Calculated properties

r2SCAN predicts that Sc8Ni8P8H (Pm) (no spin) has a heat of formation of -1.20 eV atom⁻¹.
r2SCAN predicts that the strontium palladium arsenide SrPdAs (P6₃/mmc) has a bulk modulus K of 71 GPa.
RPBE predicts that a (110)-oriented CsCl-type YZn surface has an adsorption energy of atomic oxygen at the GGA-RPBE level of -2.519 eV.
PBEsol predicts that RbY3Pt8 (R3m) has a bulk modulus K of 162 GPa.
r2SCAN gives a (213̄1)-oriented surface of scandium molybdenum oxide Sc₃MoO₆ (R3̄) (alt. termination) a specific surface energy of 1.45 J m-2.
HSE06 with spin-orbit coupling predicts that the lanthanum bismuth sulfide La₃BiS₆ (R3̄) has a difference between the direct and fundamental band gaps (HSE06+SOC) of 0.16 eV and a spin–orbit lowering of the HSE06 gap Eg of 0.76 eV.
r2SCAN predicts that F at an interstitial site in platinum germanide Pt₃Ge₂ (Pnma) has a F binding energy (one added atom) of 0.97 eV, a volume change on inserting one F atom of 15.8 Å³ and a change in total magnetization of the cell upon insertion of one F atom of 0.00 μB.
r²SCAN0 gives the barium zirconium tantalum oxide Ba₈Zr₇TaO₂₄ (Pm3̄m) a calculated density of 6.59 g/cm³ and a ΔE vs. competing phases of 18 meV per atom.
RPBE gives a (112̄2)-oriented surface of titanium tin oxide Ti₅Sn₃O (P6₃/mcm) (slab: large) an adsorption energy of atomic fluorine at the GGA-RPBE level of -2.068 eV.
r²SCAN+rVV10 predicts that a (010)-oriented surface of mercury cadmium sulfide Hg₂CdS₃ (Cc) has a semilocal EA of 5.69 eV and an E_vac − E_VBM (semilocal DFT) of 6.02 eV.
r2SCAN predicts that the Mn-Pd compound Mn₂Pd₃ (Cmmm) has an atomic volume of 14.8 Å^3/atom.
r2SCAN predicts that the nickel nitride Ni₂N (Pnnm) (remark: the magnetic order is undecided) has a largest local moment of 0.41 μB, a magnetization of 0.00 T, a modulus of the electron spin polarization P(EF) of 0.00 % and an energy of the lowest non-ferromagnetic order relative to the ferromagnetic state of -2 meV per magnetic atom.
r2SCAN predicts that a (101̄0)-oriented surface of titanium aluminum carbide Ti₃AlC₂ (P6₃/mmc) has a WF of 3.93 eV.
an estimate of Ce³⁺'s light (PBEsol ΔSCF and a learned potential's force constants, scaled to measurement) predicts that K3GdF6 (P21/c) has an estimated Ce³⁺ 5d→4f emission energy of 3.92 eV.
r2SCAN predicts that the neutral Ti vacancy in titanium cobalt silicide TiCoSi (Pnma) has a change in net magnetic moment per vacancy of -3.79 μB.
r²SCAN+rVV10 gives the (101) surface of Mg5Pd3 (I4/mcm) a specific surface energy of 1.13 J m-2.
r2SCAN gives the (021) surface of Ba2Pd5Sn3 (Ibam) (remark: perhaps lowered by a distortion) a specific surface energy of 0.80 J m-2.
r2SCAN gives Ti4WC5 (I4/m) a computed electronic band gap of 0.00 eV.
r2SCAN predicts that a (101̄2)-oriented surface of zirconium nitride Zr₅N₄ (P3̄m1) has a specific surface energy of 1.87 J m-2.
r²SCAN+rVV10 gives Hg3CdS4 (I-42m) an atomic volume of 25.4 Å^3/atom.
HSE06 gives Sn3WO6 (C2/c) a smallest vertical energy difference, up to 5 eV, between the electron band and the next band near the conduction band edge in HSE06 of 0.02 eV.
r2SCAN gives the samarium tin oxide Sm₂Sn₂O₇ (Fd3̄m) (remark: 4f levels left out) a computed electronic band gap of 3.60 eV.
r2SCAN gives PtGeTe (P2₁3) a heat of formation of -0.48 eV atom⁻¹.
RPBE predicts that a (001)-oriented surface of Ga-Sn-Bi compound GaSn₂Bi (I4̄2d) (remark: relaxed again to a volume 10% larger than its try's) has an adsorption energy of atomic hydrogen at the GGA-RPBE level of 0.22 eV, an adsorption energy of OH calculated with the RPBE functional of 0.07 eV and a ΔE_H* − ΔE_OH* from RPBE of 0.15 eV.
r2SCAN gives the Ca-Pd-Ga compound Ca₂Pd₂Ga (C2/c) a heat of formation of -0.80 eV atom⁻¹.
HSE06 gives rhombohedral Sb₂Te₃ (R3̄m) (remark: without spin-orbit coupling) a computed electronic band gap of 0.48 eV. Experimentally, it has a band gap of 0.3 eV (tetradymite, 298 K).
r²SCAN, initial state alone gives the scandium titanium oxide ScTiO (P4/nmm) (element: Ti) a mean initial-state Ti 2p3/2 core-level binding energy of 453.18 eV and a range of initial-state Ti 2p3/2 binding energies across sites of 0.00 eV.
r2SCAN gives the (100) surface of MgZr3 (Pm-3m) a specific surface energy of 1.55 J m-2.
r2SCAN predicts that chalcopyrite MgSiAs₂ has a H₂O adsorption energy (r2SCAN) of -1.37 eV.
DD-RSH-CAM with spin-orbit coupling gives the indium aluminum antimonide InAlSb₂ (P4̄m2) a computed difference between the lowest direct and fundamental band gaps (E_dir − Eg) in DD-RSH-CAM of 0.00 eV.
PBEsol predicts that the La-Ni-Zn compound La₂Ni₂Zn (Immm) has a net magnetic moment μ of 0.00 Bohr magnetons per atom.
HSE06 gives Ba₃ZnB₅O₁₀(PO₄) (Pmn2₁) a computed electronic band gap of 6.86 eV.